cubic Cs<sub>3</sub>OI (space group Pm-3m) was studied in TM, where its formation energy from the elements equals -1.35 eV per atom.
In experiments on Ge (Fd-3m), the volume is 22.63 Å³/atom (diffraction). Within MACE-MPA-0 (machine-learned potential), 2H-germanium is found to have an atomic volume of 23.6 Å³/atom.
Within GFN1-xTB (tight binding), orthorhombic Ge<sub>2</sub>Sn<sub>2</sub>Si<sub>3</sub>C (space group Amm2) is found to have an atomic volume of 21.9 Å³/atom.
monoclinic Mg<sub>2</sub>Cd<sub>2</sub>Hg<sub>2</sub>TeS<sub>5</sub> (space group C2) was studied in GGA-PBEsol, where its mean separation ⟨d⟩ between sulfur and its 4 closest neighbors equals 2.522 angstrom and its mean separation ⟨d⟩ between tellurium and its 4 closest neighbors equals 2.738 angstrom.